Computed values

[GGA-PBEsol] TaSbO5 [Pm] (remark: without LO-TO splitting): maximum zone-center phonon frequency (no LO-TO splitting) = 884 cm^-1
[PET-OMat-S+D3(BJ) (machine-learned potential)] alpha-PbO [P4/nmm], -0.5% biaxial strain in the (001) plane (remark: without LO-TO splitting): maximum zone-center phonon frequency (no LO-TO splitting) = 407 cm^-1
[PET-OMat-S (machine-learned potential)] Hf3ZrN4 [Cmmm] (remark: without LO-TO splitting): maximum zone-center phonon frequency (no LO-TO splitting) = 516 cm^-1
[PBE+D3(BJ)] Mg2PCl [R3m] (remark: without LO-TO splitting): maximum zone-center phonon frequency (no LO-TO splitting) = 406 cm^-1
[GGA-PBEsol] BeCo [Pm-3m] (remark: without LO-TO splitting): maximum zone-center phonon frequency (no LO-TO splitting) = 545 cm^-1
[PET-MAD-S 1.6+D3(BJ) (machine-learned potential)] Janus SnSSe [P3m1], -1.5% biaxial strain in the (0001) plane (remark: without LO-TO splitting): maximum zone-center phonon frequency (no LO-TO splitting) = 334 cm^-1
[SevenNet-l3i5 (machine-learned potential)] Sr2PtSeO6 [C2/m] (remark: without LO-TO splitting): maximum zone-center phonon frequency (no LO-TO splitting) = 624 cm^-1
[MACE-MPA-0 (machine-learned potential)] ordered Sn0.5Ge0.25Si0.25 [P-4m2], -1% biaxial strain in the (001) plane (remark: without LO-TO splitting): maximum zone-center phonon frequency (no LO-TO splitting) = 299 cm^-1
[SevenNet-0+D3(BJ) (machine-learned potential)] epsilon-InSe [P-6m2] (remark: without LO-TO splitting): maximum zone-center phonon frequency (no LO-TO splitting) = 235 cm^-1; vs experiment: highest zone-centre phonon 226 cm⁻¹ (Raman scattering)
[GGA-PBEsol] strontium scandium zirconium oxide (SrSc2ZrO6) [P4/mmm] (remark: without LO-TO splitting): maximum zone-center phonon frequency (no LO-TO splitting) = 814 cm^-1
[PET-OMAD-S (machine-learned potential)] CsRbH2 [P4/mmm] (remark: without LO-TO splitting): maximum zone-center phonon frequency (no LO-TO splitting) = 641 cm^-1
[r²SCAN] Al6P4SbAs [Cm] (remark: without LO-TO splitting): maximum zone-center phonon frequency (no LO-TO splitting) = 439 cm^-1